Calculated properties

formula & space group & system & method & remark & result & experimental value \\
\hline
ordered Mg0.25Hg0.25Zn0.5S & I-42m, tetragonal & Zn_Hg, in the growth that favours it most & r2SCAN with HSE06 band edges & - & formation energy with Fermi level at valence band top (charge +2) 0.96 eV; formation energy with Fermi level at valence band top (charge 0) -0.03 eV & - \\
HfSiO4 & I4_1/amd, tetragonal & B_Si–F_O center & DFT-HSE06 & - & net spin moment (charge +1) 1 μB; net spin moment (charge 0) 0 μB; net spin moment (charge -2) 0 μB & - \\
α-Si3N4 & - & N_i & r2SCAN with HSE06 band edges & - & zero phonon line (electron capture at charge +1) 3.51 eV; relaxation energy (electron capture at charge +1) 0.80 eV; mean phonon energy (electron capture at charge +1) 83 meV; lower bound on the Huang Rhys factor (electron capture at charge +1) 9.7; classical barrier to nonradiative capture (electron capture at charge +1) 2.29 eV; emission peak if radiative (electron capture at charge +1) 2.71 eV & - \\
rocksalt MgO & - & interstitial H diffusion, q=+1 & DFT-HSE06 & - & migration barrier (in all three dimensions) 0.36 eV & - \\
aeschynite-type YCrWO6 & - & (210) surface, top layer O (out of 7 O), then 3 O, O, YW, Cr, CrW, 6 O (out of 7 O) and O, from the bulk band edges & r2SCAN+U & - & ionization potential 6.11 eV & - \\
Ca2Pt3O8 & R-3m & Y on Ca's site & r2SCAN with HSE06 band edges & further charges may be stable & unpaired electrons (charge +1) 0.00; unpaired electrons (charge 0) 1 & - \\
ZnBeSe2 & Pna2_1, orthorhombic & (010) surface, top layer Se, then ZnBe, pattern: 2 of 2 that end so, from the bulk band edges & DFT-r2SCAN & - & electron affinity 2.83 eV & - \\
CdSO4 & Cmcm, orthorhombic & (112) surface, top layer O, then O and O, from the bulk band edges & DFT-HSE06 & - & electron affinity 4.02 eV & - \\
YPtAs & P6_3/mmc, hexagonal & (0001) surface, top layer half a layer of Y, then As & DFT-r2SCAN & - & surface energy 1.42 J/m² & - \\
Ga2GeSe & I-42d & Ge vacancy, in the growth that favours it most & r2SCAN with HSE06 band edges & further charges may be stable & formation energy with Fermi level in mid gap 2.10 eV & - \\
CrB-type MnB & - & neutral V_Mn, Mn-rich & DFT-r2SCAN & - & unrelaxed formation energy 2.99 eV; change of net moment -3 μB & - \\
ferroelectric orthorhombic HfO2 & - & Al_Hf–Zr_Hf center & DFT-HSE06 & - & transition level above valence band (+1/0) 0.48 eV; transition level below conduction band (+1/0) 5.61 eV; transition level above valence band (0/-1) 1.00 eV; transition level below conduction band (0/-1) 5.08 eV & - \\
Rb2ZnBr4 & Pnma & (001) surface, ending in Rb over 2 Br & r2SCAN+rVV10 & - & surface energy 0.15 J/m² & - \\
Cu2CdSnTeSe3 & Cm, monoclinic & F_Te, in the growth that favours it most & r2SCAN+rVV10 with HSE06 band edges & further charges may be stable & formation energy with Fermi level at valence band top (charge +1) 1.01 eV; formation energy with Fermi level at valence band top (charge -1) 1.97 eV & - \\
2H-WSe2 & - & O_Se–P_Se center & DFT-HSE06 & - & binding energy (positive if they attract) (O_Se(0) + P_Se(0) → O_Se–P_Se(0)) 0.02 eV; binding energy (positive if they attract) (O_Se(0) + P_Se(-1) → O_Se–P_Se(-1)) 0.05 eV & - \\
Er2Ni2Al & Immm, orthorhombic & dilute Sn solute & DFT-r2SCAN & it replaces Al & heat of solution at saturation 0.30 eV; change of volume 6.6 Å³ per solute atom & - \\
Co2FeGa & Fm-3m & - & DFT-r2SCAN & - & magnetisation 1.32 T; spin polarisation at Fermi level 6 % & saturation moment per atom = 1.292 μB \\
Yb4Mg3H14 & P-62m, hexagonal & (20-21) surface, top layer 2 H (out of 5 H), then H & DFT-r2SCAN & - & work function 3.02 eV & - \\
Ba5V2.5Cr2.5O14 & P-3m1, trigonal & random alloy & r2SCAN+U & The cell didn't keep the structure that is given, since the atoms of one kind of site moved 0.15 Å together, so its values are those of a distorted form & volume 14.4 Å³ per atom & - \\
K2ZnSb(SH)S3 & P-1 & N on S's site, site 2i at 0.01 0.8 0.29 & DFT-HSE06 & - & transition level above valence band (0/-1) 1.34 eV; transition level below conduction band (0/-1) 2.35 eV & - \\
ordered Mg0.5Zn0.5Se & Pmn2_1, orthorhombic & Mg_i & r2SCAN+rVV10 with HSE06 band edges & further charges may be stable & unpaired electrons (charge +2) 0.00; unpaired electrons (charge +1) 1 & - \\
Bi13O20 & I23, cubic & (100) surface, top layer 2 O, then Bi2O2, from the bulk band edges & DFT-r2SCAN & - & electron affinity 4.20 eV & - \\
CaRh2Si2 & I4/mmm, tetragonal & (001) surface, top layer Ca, then Si & DFT-r2SCAN & - & work function 2.64 eV & - \\
BiS2 & C2/m, monoclinic & (31-2) surface, top layer S, then S and S, from the bulk band edges & DFT-HSE06 & - & ionization potential 5.50 eV & - \\
Y5Ir3 & P4/ncc, tetragonal & (100) surface, top layer Y, then Ir & DFT-r2SCAN & - & work function 3.22 eV & - \\
Y6Ir2O & P2_1/c, monoclinic & (001) surface, top layer O, then 2 Y & DFT-r2SCAN & - & work function 2.86 eV & - \\
ordered ZnTe0.75Se0.25 & P-43m, cubic & Te_Se, in the growth that favours it most & r2SCAN+rVV10 with HSE06 band edges & Its formation energy is below zero at every Fermi level, so either the crystal takes up this defect in bulk, or a competing phase that would limit it isn't listed & formation energy with Fermi level at valence band top (charge 0) -0.12 eV & - \\
TaB & Cmcm & dilute Co solute & DFT-r2SCAN & it replaces B; with a chemical potential of -1.6 eV for the replaced atom & heat of solution from its element 0.94 eV & - \\
Rb2AgAsS4 & P-1, triclinic & (001) surface, top layer S, then Rb, from the bulk band edges & DFT-HSE06 & - & electron affinity 2.35 eV & - \\
Zn4BeS5 & I-4m2, tetragonal & Mn_Zn, site 4e at 0 0 0.2 & r2SCAN with HSE06 band edges & further charges may be stable & unpaired electrons (charge 0) 5 & - \\
NaTcCl5 & C2/c & - & r2SCAN+rVV10 & - & calculated least direct gap 1.49 eV & - \\
Sr2GaNbO6 & I4/m, tetragonal & V_Sr & r2SCAN with HSE06 band edges & further charges may be stable & unpaired electrons (charge +2) 0.00; unpaired electrons (charge -1) 1; unpaired electrons (charge -2) 0.00 & - \\